First-principles data

According to r²SCAN+SOC, Rh2Sn3Pb in Fmm2 (at 3 GPa) has a density of states within about 0.2 eV of the Fermi energy of 0.379 states/eV per atom.
At the optB88-vdW level, AuRhTe2 in R-3m shows a theoretical E_gap of 0.00 eV.
At the GGA-PBEsol level, hexagonal Mg₂IrAl₃ in P6₃/mmc shows a C33 of 220.6 GPa, a C44 of 59.14 GPa, a Poisson's ratio from the Hill-averaged bulk and shear moduli of 0.282, a longitudinal sound speed in the polycrystalline material of 5.721 km/s, a transverse elastic wave velocity in the polycrystal of 3.153 km/s and a Debye temperature ΘD from the average sound velocity of 410.3 K.
According to LAK, tetragonal Pt₂CuIn in I4/mmm has an atomic volume of 16.2 Å3/atom.
According to GGA-PBEsol, WNbGe2Si2 in Cm (remark: without LO-TO splitting) has a highest-frequency Γ mode without LO–TO splitting of 366 cm-1.
According to PET-OMat-S (machine-learned potential), trigonal In₆NP₄As in P3m1 (under an applied pressure of 0.5 GPa) (remark: without LO-TO splitting) has a highest-frequency Γ mode without LO–TO splitting of 475 cm-1.
According to GGA-PBEsol, monoclinic K₂HOCl in P2₁/m (+2% strain along [001], no Poisson relaxation) (remark: without LO-TO splitting) has a highest-frequency Γ mode without LO–TO splitting of 3646 cm-1.
At the rev-vdW-DF2 level, γ-InSe in R3m (under an applied pressure of 4 GPa) shows an atomic volume of 26.8 Å3/atom.
According to PET-MAD-S 1.6+D3(BJ) (machine-learned potential), tetragonal KCuAl₂Se₄ in I4̄ (remark: without LO-TO splitting) has a highest-frequency Γ mode without LO–TO splitting of 374 cm-1.
At the r²SCAN level, hexagonal MnO in P6₃mc (using the CdO cell parameters) shows a mean nearest-neighbour distance of 2.189 Å and an average Mn-site bond length (4 nearest neighbors) of 2.196 Å.
According to LDA, orthorhombic GeS in Pnma (-0.8% uniaxial strain along [001]) (remark: doubtful: it relaxed to a cell whose proportions differ from the given one's by over 8%) has a strain energy of 0.138 meV atom⁻¹ and a uniaxial stress (tension positive) of -0.285 GPa.
According to r²SCAN, In5AlP4Sb2 in P3m1 (+1.5% uniaxial strain along [1-100]) has an average transverse strain of -0.432 %.
At the GGA-PBEsol level, tetragonal AgGa₂SbTe₂ in I4̄m2 shows a K0 of 49 GPa.
According to GGA-PBEsol, Ga2AlP2As in P-3m1 (on the lattice of In2AlP2As) (remark: without LO-TO splitting) has a highest-frequency Γ mode without LO–TO splitting of 224 cm-1.
According to LDA, cubic Cs₂SrOsO₆ in Fm3̄m has a CBM effective mass of 0.75 mₑ.
According to vdW-DF-cx, monoclinic MgCu₂SnTe₃Se in Cm has an atomic volume of 28.6 Å3/atom.
According to LDA, cubic Ti₃Pd in Pm3̄n has a formation energy of -0.40 eV/atom.
According to PET-OMat-S (machine-learned potential), Hf2ZrTa3Fe6 in Cmmm has an atomic volume of 15.0 Å3/atom.
According to r²SCAN, Y3O in R-3c has an a of 6.198 Å, a c-axis length of 16.83 Å, a calculated density of 5.031 g/cm3 and a mean nearest-neighbour distance of 2.449 Å.
At the HISS+SOC level, tetragonal BaCa₂Al in P4/mmm (using the BaCa₂Mg cell parameters) (remark: doubtful) shows a density of states within about 0.2 eV of the Fermi energy of 0.939 states/eV per atom.
At the r²SCAN level, theta-TaN in P-6m2 shows an atomic volume of 10.8 Å3/atom. Experiment gives it a volume of 10.78 Å³/atom (diffraction).
At the r²SCAN level, orthorhombic CaHg in Cmcm shows an atomic volume of 28.2 Å3/atom.
At the HSE06+D3(BJ) level, triclinic H₂InCl₅ in P1 (remark: without LO-TO splitting) shows a highest-frequency Γ mode without LO–TO splitting of 2792 cm-1.
At the GGA-PBEsol level, tetragonal NbVC in P4/nmm (remark: doubtful) shows a c-axis resistivity due to electron-phonon scattering at room temperature of 16.71 uOhm cm.
According to r²SCAN+D3(BJ), LiYCl4 in C2/m (-1% uniaxial strain along [010]) (remark: without LO-TO splitting) has a highest-frequency Γ mode without LO–TO splitting of 314 cm-1.
According to r²SCAN, monoclinic ordered Sn₀.₂₅Si₀.₃₇₅Ge₀.₃₇₅ in Pm has a calculated density of 4.549 g/cm3, a mean nearest-neighbour distance of 2.471 Å, an a of 7.114 Å, a b of 4.108 Å, a c-axis length of 7.144 Å and an interaxial angle β in the conventional cell of 109.4 °.
At the GGA-PBEsol level, tetragonal Be₂SnSiP₄ in I4̄ (+2% biaxial strain parallel to (001)) shows a frequency of the lowest Γ-point optical mode (negative values denote imaginary frequencies) of 129.7 cm-1.
According to PBEsol+DMFT, hexagonal Ti₂AgZnGa₂ in P6̄m2 (under an applied pressure of 12 GPa) has a largest persistent d-electron local moment in the paramagnet of 0.228 Bohr magnetons, a max. instantaneous d moment of 1.683 Bohr magnetons and an effective mass enhancement of 1.233.
According to r²SCANh, Ag4S3O3 in P1 (+2% biaxial strain in the (100) plane) (remark: doubtful) has a theoretical lowest direct bandgap of 0.799 eV.
At the r²SCAN level, Na2HgTe2 in I4/mmm shows an atomic volume of 36.7 Å3/atom.
According to GGA-PBEsol, TaNi2Cu in Pmmm has a K0 of 216 GPa.
According to r²SCAN, tetragonal K₄Sr₄AsPBi₂ in I4mm (remark: without LO-TO splitting) has a highest-frequency Γ mode without LO–TO splitting of 191 cm-1.